First-principles data

HSE06 run on ordered Ba0.5Sr0.5LaNO (space group R3m), SL with (m, n) = (2, 2) finished: atomic volume = 18.9 Å³ per atom
r2SCAN run on CuInSeS (space group I212121), SL with (m, n) = (1, 1) finished: atomic volume = 22.8 Å³ per atom
PBEsol run on ordered Hf0.5Ti0.5GeO4 (space group P2/c), SL with (m, n) = (2, 2) finished: atomic volume = 9.8 Å³ per atom
PET-OMat-S (machine-learned potential) run on bcc gold finished: atomic volume = 18.0 Å³ per atom [experiment: Au (Fm-3m): volume = 16.96 Å³/atom (diffraction)]
r2SCAN run on ordered YTa0.5Nb0.5O4 (space group I-4), SL with (m, n) = (1, 1) finished: atomic volume = 12.4 Å³ per atom
r2SCAN run on CaCoAuSi2 (space group I-4m2) finished: atomic volume = 16.9 Å³ per atom
MACE-MPA-0 (machine-learned potential) run on ordered AgAl0.5Ga0.5O2 (space group R-3m), SL with (m, n) = (2, 2) finished: atomic volume = 12.0 Å³ per atom
HISS run on TiNb2 (space group Cmcm) finished: atomic volume = 17.6 Å³ per atom
PET-MAD-S 1.6 (machine-learned potential) run on Hf2Ga (space group I4/mcm) finished: atomic volume = 19.5 Å³ per atom [experiment: volume = 19.74 Å³/atom (diffraction)]
HSEsol run on dicobalt carbide (space group Pnnm) finished: atomic volume = 8.4 Å³ per atom [experiment: volume = 9.38 Å³/atom (diffraction)]
r2SCAN run on Ir2Si (space group Pnma) finished: atomic volume = 13.5 Å³ per atom
HSEsol run on ordered Cs0.5Rb0.5MgSb (space group P4mm) finished: atomic volume = 34.4 Å³ per atom
LAK run on LiNbO3-type zinc metagermanate (space group R3c) finished: atomic volume = 9.7 Å³ per atom
HSE06 run on Zr2Ge (space group I4/mcm) finished: atomic volume = 19.9 Å³ per atom
r2SCAN+D3(BJ) run on vanadium(IV) selenide (space group P-3m1) (remark: not the ground state; doubtful) finished: atomic volume = 19.7 Å³ per atom
SevenNet-0 (machine-learned potential) run on CuHg2GaS4 (space group I-42m) finished: atomic volume = 22.8 Å³ per atom